Simulation summary

SrReF6 (space group R-3); DFT (r2SCAN); a-axis lattice constant: 6.130 Å; lattice parameter c: 15.12 Å; ρ_calc: 3.927 g/cc; average distance from each atom to its closest neighbor: 2.014 Å
WIr5 (space group Cmmm); DFT (r2SCAN); a-axis lattice constant: 3.867 Å; lattice constant b: 11.53 Å; lattice parameter c: 3.884 Å; ρ_calc: 21.96 g/cc; average distance from each atom to its closest neighbor: 2.688 Å
LaCoIn5 (space group P4/mmm); DFT (PBEsol); a-axis lattice constant: 4.589 Å; lattice parameter c: 7.556 Å; ρ_calc: 8.055 g/cc; average distance from each atom to its closest neighbor: 2.855 Å; vs experiment: a = 4.639, c = 7.615 Å
Ag4TeS7 (space group P1), +1.2% equibiaxial strain in (001); DFT (r2SCAN); a-axis lattice constant: 6.577 Å; lattice constant b: 6.676 Å; lattice parameter c: 7.848 Å; ρ_calc: 4.731 g/cc; average distance from each atom to its closest neighbor: 2.321 Å; minimum first-shell distance around Te: 2.344 Å
P (phosphorus) (space group P2/m), +1% axial strain in the [010] direction; r²SCAN+D3(BJ); a-axis lattice constant: 4.451 Å; lattice constant b: 3.321 Å; lattice parameter c: 5.563 Å; ρ_calc: 2.578 g/cc; average distance from each atom to its closest neighbor: 2.216 Å; minimum first-shell distance around P: 2.216 Å; vs experiment: unstrained P (α white, I-43m): density 1.83 g/cm³ (293 K)
HfAuGa (space group F-43m); DFT (r2SCAN); a-axis lattice constant: 6.213 Å; ρ_calc: 12.33 g/cc; average distance from each atom to its closest neighbor: 2.690 Å; minimum first-shell distance around Hf: 2.690 Å; longest Hf–neighbour distance in the first coordination sphere: 2.690 Å
CuAgHgSnSe2Te2 (space group C2), +1.6% equibiaxial strain in (010); DFT (r2SCAN); a-axis lattice constant: 8.886 Å; lattice constant b: 11.77 Å; lattice parameter c: 6.290 Å; ρ_calc: 6.380 g/cc; average distance from each atom to its closest neighbor: 2.561 Å; minimum first-shell distance around Sn: 2.609 Å
Zn5S3Te2 (space group C2), -1.5% axial strain in the [010] direction; hybrid DFT (HSE06); a-axis lattice constant: 12.81 Å; lattice constant b: 5.624 Å; lattice parameter c: 9.072 Å; ρ_calc: 4.869 g/cc; average distance from each atom to its closest neighbor: 2.415 Å; minimum first-shell distance around Zn: 2.360 Å
RbPbSbCl6 (space group P312), 1.5 GPa; DFT (r2SCAN); a-axis lattice constant: 7.234 Å; lattice parameter c: 6.397 Å; ρ_calc: 3.592 g/cc; average distance from each atom to its closest neighbor: 2.737 Å; minimum first-shell distance around Sb: 2.656 Å; longest Sb–neighbour distance in the first coordination sphere: 2.656 Å
LiHgSeI (space group R3m); DFT (r2SCAN); a-axis lattice constant: 4.430 Å; lattice parameter c: 21.79 Å; ρ_calc: 5.561 g/cc; average distance from each atom to its closest neighbor: 2.620 Å
altaite (lead telluride), +2.4% axial strain in the [111] direction; DFT (r2SCAN); a-axis lattice constant: 6.554 Å; ρ_calc: 7.906 g/cc; average distance from each atom to its closest neighbor: 3.277 Å; minimum first-shell distance around Pb: 3.277 Å; longest Pb–neighbour distance in the first coordination sphere: 3.277 Å; mean ε_trans: -0.786 %; vs experiment: unstrained PbTe (Fm-3m): a = 6.462 Å (298 K), density 8.16 g/cm³ (given as specific gravity)
Sn2O3 (tin sesquioxide) (space group R-3), +1.2% equibiaxial strain in (0001); r²SCAN+rVV10; a-axis lattice constant: 5.378 Å; lattice parameter c: 20.34 Å; ρ_calc: 5.583 g/cc; average distance from each atom to its closest neighbor: 2.088 Å; minimum first-shell distance around Sn: 2.071 Å; longest Sn–neighbour distance in the first coordination sphere: 2.154 Å